{"compound": "MgCd2HgS4", "space_group": "Pm", "system": "+1.2% uniaxial strain along [001]", "method": "r2SCAN meta-GGA", "longest distance from Mg to its first shell of neighbours [Å]": 2.470, "mean transverse strain [%]": -0.428}
{"compound": "PdAlO2", "space_group": "R-3m", "method": "DFT (PBEsol)", "bulk modulus [GPa]": 204}
{"compound": "InGa2NAs2", "space_group": "Imm2", "method": "HSE06 hybrid DFT", "volume [Å³ per atom]": 20}
{"compound": "WGe2 (tungsten digermanide)", "space_group": "P6_222", "method": "r2SCAN meta-GGA", "density [g/cm³]": 12.09, "mean distance to the nearest neighbour [Å]": 2.649, "lattice constant a [Å]": 4.809, "lattice constant c [Å]": 6.772, "mean distance from Ge to its 10 nearest neighbours [Å]": 2.726, "expt.": "WGe2 (MoSi2 type, I4/mmm): density = 12.1 g/cm³ (X-ray density, Ge-rich limit of homogeneity range, X-ray powder diffraction)"}
{"compound": "SnHgS2", "space_group": "P-3m1", "method": "DFT (PBEsol)", "volume [Å³ per atom]": 25}
{"compound": "Hf2NbAu", "space_group": "P4/mmm", "method": "TM", "volume [Å³ per atom]": 19}
{"compound": "Si3GeTe4I4", "space_group": "P1", "method": "HSE06+D3(BJ)", "volume [Å³ per atom]": 33}
{"compound": "BaSrCu3O5", "space_group": "Amm2", "method": "r2SCAN meta-GGA", "volume [Å³ per atom]": 14}
{"compound": "dhcp palladium", "space_group": "P6_3/mmc", "system": "uniaxial strain ∥ [11-20]: +0.8%", "method": "GFN1-xTB (tight binding)", "volume [Å³ per atom]": 16, "expt.": "unstrained Pd (Fm-3m): volume = 14.71 Å³/atom (diffraction)"}
{"compound": "Ag2CaSnCl6", "space_group": "R3", "method": "DFT (PBEsol)", "static dielectric constant": 13}
{"compound": "NaYSeTe", "space_group": "R3m", "method": "r2SCAN meta-GGA", "electron effective mass [electron masses]": 0.50}
{"compound": "TaPt2", "space_group": "Cmcm", "system": "shear strain of +3% between the [001] and [100] directions", "method": "optB86b-vdW", "density of states within about 0.2 eV of the Fermi level [states/eV per atom]": 0.406}
{"compound": "Cd7Sn3", "space_group": "C2/m", "method": "PET-OMat-S (machine-learned potential)", "volume [Å³ per atom]": 25}
{"compound": "Ga3B2P5", "space_group": "R3m", "method": "AK13", "remark": "doubtful", "mean electronic relative permittivity": 8.761, "long-wavelength refractive index (mean over directions)": 2.960}
{"compound": "MgAg2GeS4", "space_group": "I-42m", "method": "r2SCAN meta-GGA", "lowest optical phonon at the zone centre (negative if imaginary) [cm⁻¹]": 49.65, "mean electronic relative permittivity": 5.771, "long-wavelength refractive index (mean over directions)": 2.402}
{"compound": "Cd2Zn3SSe4", "space_group": "R3m", "system": "biaxial ε_∥ = -3%, (11-20) plane", "method": "HISS", "computed band gap [eV]": 2.3}
{"compound": "1T-niobium ditelluride", "space_group": "P-3m1", "system": "uniaxial strain ∥ [1-100]: -1.5%", "method": "rVV10", "density of states within about 0.2 eV of the Fermi level [states/eV per atom]": 0.716, "mean Fermi velocity [10⁵ m/s]": 4.135, "energy relative to the unstrained cell [meV/atom]": 1.559, "uniaxial stress, positive in tension [GPa]": -1.238}
{"compound": "wurtzite cadmium selenide", "system": "-1.5% biaxial strain parallel to (11-20), zero out-of-plane strain", "method": "DFT (PBEsol)", "energy relative to the unstrained cell [meV/atom]": 5.025, "mean in-plane stress, positive in tension [GPa]": -1.821}
{"compound": "CaZrPbO5", "space_group": "P-1", "method": "DFT-LDA", "electron effective mass [electron masses]": 0.44}
{"compound": "Hg4Mg3Se2Te5", "space_group": "R3m", "method": "DFT (PBEsol)", "elastic constant C44 [GPa]": 11.33, "Poisson's ratio (Hill average)": 0.358, "longitudinal speed of sound in a polycrystal [km/s]": 3.076, "transverse speed of sound in a polycrystal [km/s]": 1.447, "elastic Debye temperature [K]": 152.6}
{"compound": "AgCoPd2As2", "space_group": "P-4m2", "method": "HISS", "remark": "doubtful", "volume [Å³ per atom]": 16}
{"compound": "Na2Li2PtO4", "space_group": "C2/m", "method": "DFT (PBEsol)", "volume [Å³ per atom]": 11}
{"compound": "AgInSe2O8", "space_group": "C2/m", "method": "SevenNet-0 (machine-learned potential)", "formation energy [eV per atom]": -0.8}
{"compound": "ordered Mg0.4Cd0.6S", "space_group": "R-3m", "system": "biaxial ε_∥ = -2%, (10-10) plane", "method": "r2SCAN meta-GGA", "lowest optical phonon at the zone centre (negative if imaginary) [cm⁻¹]": 55.24, "mean electronic relative permittivity": 6.425, "long-wavelength refractive index (mean over directions)": 2.535}
{"compound": "NBrCl", "space_group": "P-1", "system": "+1.6% biaxial strain in the (100) plane", "method": "HSE06+D3", "computed smallest direct gap [eV]": 3.263}
{"compound": "La2Co5NiCu4", "space_group": "Cmmm", "method": "HSE06 hybrid DFT", "spin polarisation near the Fermi level [%]": 11.23, "largest spin moment on one atom [μB]": 1.897}
{"compound": "ZrWS4", "space_group": "P-6m2", "method": "DFT-LDA", "computed band gap [eV]": 0.0}
{"compound": "La3AuCu2", "space_group": "P4/mmm", "system": "fixed La3AuZn2 cell", "method": "r2SCAN+D3(BJ)-ATM", "remark": "doubtful", "density of states within about 0.2 eV of the Fermi level [states/eV per atom]": 0.777}
{"compound": "Ga7P3As3Sb", "space_group": "R3m", "system": "+2.4% [0001] uniaxial strain, lateral dimensions fixed", "method": "HSE06 hybrid DFT", "computed band gap [eV]": 0.3}
{"compound": "MgCd2ZnSO3", "space_group": "Pm", "system": "uniaxial strain ∥ [010]: -0.8%", "method": "r2SCAN+rVV10", "volume [Å³ per atom]": 16}
{"compound": "OsCuAl", "space_group": "P4/nmm", "method": "DFT (PBEsol)", "density of states within about 0.2 eV of the Fermi level [states/eV per atom]": 0.501, "shear modulus (Hill average) [GPa]": 103.3, "Young's modulus (Hill average) [GPa]": 264.7, "elastic constant C11 [GPa]": 371.2, "elastic constant C12 [GPa]": 131.0, "elastic constant C13 [GPa]": 162.6}
{"compound": "ZrS2 (zirconium disulfide)", "space_group": "C2/m", "method": "DFT (PBEsol)", "volume [Å³ per atom]": 22}